First-principles data

In experiments on Ag (P63/mmc), the volume is 18.04 Å³/atom (diffraction). We ran GGA-PBEsol on 4H hexagonal Ag and found that its volume is 16.7 Å³ per atom.

We ran MACE-MPA-0 (machine-learned potential) on NbW in Cmmm and found that its volume is 17.0 Å³ per atom.